First-principles data

Formula  Space group  System  Functional  Remark  Result  lab value
Mg6ZnS7  R-3m  -  r2SCAN+D3(BJ)-ATM  -  hole effective mass (harmonic mean over directions) 0.935 mₑ  -
BaSrTiZrO6  F-43m  -2.4% (001) biaxial strain  DFT (PBEsol)  doubtful  hole effective mass (harmonic mean over directions) 1.194 mₑ  -
lithium aluminum disulfide  P3m1  -  mBJ  doubtful  hole effective mass (harmonic mean over directions) 1.163 mₑ  -
Cd2ZnS3  C2  +2% (001) biaxial strain  DFT (PBE)  -  hole effective mass (harmonic mean over directions) 0.317 mₑ  -
ScAlN2  C2/m  +0.8% biaxial strain in the (010) plane  vdW-DF-cx  -  hole effective mass (harmonic mean over directions) 0.419 mₑ  -
GaAl2N3  C222  +3% biaxial strain in (100), no Poisson relaxation  r2SCAN meta-GGA  -  hole effective mass (harmonic mean over directions) 0.596 mₑ; E_strained − E_unstrained 25.98 meV per atom; average in-plane stress (tensile positive) 12.31 GPa  -
SnGe5N8  Pm  -  DFT (PBEsol)  doubtful  hole effective mass (harmonic mean over directions) 4.629 mₑ  -
YIn2Ga9N12  P1  +1.5% (010) biaxial strain  DFT (PBE)  doubtful  hole effective mass (harmonic mean over directions) 0.385 mₑ  -
B2PN  P-4m2  -2.4% biaxial strain in the (001) plane  DFT (PBEsol)  doubtful: the gap is so narrow that the bands may be inverted  hole effective mass (harmonic mean over directions) 0.212 mₑ  -
GeSiO4  Fmmm  at 12 GPa  DFT (PBE)  doubtful  hole effective mass (harmonic mean over directions) 1.870 mₑ  -
CdSc2S4  Aem2  -  DFT (PBE)  doubtful  hole effective mass (harmonic mean over directions) 3.455 mₑ  -
Ge3Si13  Pm  +1.5% biaxial strain in the (001) plane, other dimensions held  GFN1-xTB (tight binding)  -  hole effective mass (harmonic mean over directions) 0.287 mₑ  -
BaPbSn2O6  P4/mmm  -  r2SCAN meta-GGA  doubtful  hole effective mass (harmonic mean over directions) 1.481 mₑ  -
aluminum niobate  P-4m2  at a pressure of 20 GPa  optB86b-vdW  doubtful  hole effective mass (harmonic mean over directions) 1.182 mₑ  -
Sr2ZrTiO6  Fm-3m  -  r2SCAN meta-GGA  doubtful  hole effective mass (harmonic mean over directions) 1.228 mₑ  -
TiSiO4  P2  -  AM05  doubtful  hole effective mass (harmonic mean over directions) 2.036 mₑ  -
potassium telluride  Fm-3m  sheared by +6.75% between the [001] and [110] axes  r2SCAN+D3(BJ)  doubtful  hole effective mass (harmonic mean over directions) 2.325 mₑ  -
Ba2ZrTiO6  P4/mmm  -  PBE+U  doubtful  hole effective mass (harmonic mean over directions) 1.260 mₑ  -
ScGa2AlO6  Cm  at a pressure of 10 GPa  DFT (PBE)  doubtful  hole effective mass (harmonic mean over directions) 3.250 mₑ  -
HfSn2SiO8  Cmmm  +1.5% biaxial strain in the (001) plane  DFT (PBEsol)  -  hole effective mass (harmonic mean over directions) 1.816 mₑ; E_strained − E_unstrained 5.057 meV per atom; average in-plane stress (tensile positive) 5.106 GPa  -
ZnWO4  P2/c  +4.5% shear strain between [100] and [010]  DFT (PBEsol)  doubtful  hole effective mass (harmonic mean over directions) 1.091 mₑ  -
cobalt chloride  P-3m1  -  r2SCAN+rVV10  doubtful  hole effective mass (harmonic mean over directions) 8.699 mₑ  -
cubic SrHfO3  Pm-3m  at 3 GPa  DFT-LDA  doubtful  hole effective mass (harmonic mean over directions) 1.263 mₑ  -
Al2AsSb  R3m  -  DFT-LDA  -  hole effective mass (harmonic mean over directions) 0.233 mₑ  -
BaSrF2Cl2  Imma  +1.5% uniaxial strain along [001]  DFT (PBE)  -  hole effective mass (harmonic mean over directions) 1.554 mₑ; E_strained − E_unstrained 0.419 meV per atom; axial stress under uniaxial loading (tensile positive) 0.492 GPa  -
Al5P2As3  R3m  -1% biaxial strain in the (0001) plane  DFT (PBE)  -  hole effective mass (harmonic mean over directions) 0.289 mₑ; E_strained − E_unstrained 2.472 meV per atom; average in-plane stress (tensile positive) -1.723 GPa  -
Ge2In2O5  P-3m1  -  DFT-LDA  doubtful: the gap is so narrow that the bands may be inverted  hole effective mass (harmonic mean over directions) 1.224 mₑ  -
Na3SbSeS3  R3m  -1.5% biaxial strain in the (0001) plane  DFT (PBE)  -  hole effective mass (harmonic mean over directions) 0.958 mₑ; E_strained − E_unstrained 1.209 meV per atom; average in-plane stress (tensile positive) -0.534 GPa  -
4H-SiC  P63mc  -1% biaxial strain in the (10-10) plane  DFT (PBEsol)  -  hole effective mass (harmonic mean over directions) 0.635 mₑ; E_strained − E_unstrained 4.092 meV per atom; average in-plane stress (tensile positive) -5.663 GPa  unstrained SiC (4H, P63mc): hole mass = 1 m_e (density-of-states)
KRbInLiCl6  F-43m  -  PBEsol+D3  doubtful  hole effective mass (harmonic mean over directions) 1.342 mₑ  -
CaMg2Bi2  P-3m1  +1% biaxial strain in the (0001) plane, other dimensions held  DFT (PBEsol)  -  hole effective mass (harmonic mean over directions) 0.077 mₑ; E_strained − E_unstrained 1.713 meV per atom; average in-plane stress (tensile positive) 0.945 GPa  unstrained CaMg2Bi2 (P-3m1): hole mass = 0.46 m_e (single crystal, density-of-states mass from room-temperature Seebeck and Hall data)
WSeTe  -  sheet, -2% biaxial strain in its plane  r2SCAN+D3(BJ)  -  hole effective mass (harmonic mean over directions) 0.562 mₑ; E_strained − E_unstrained 11.63 meV per atom; average in-plane stress (tensile positive) -2.885 N/m  -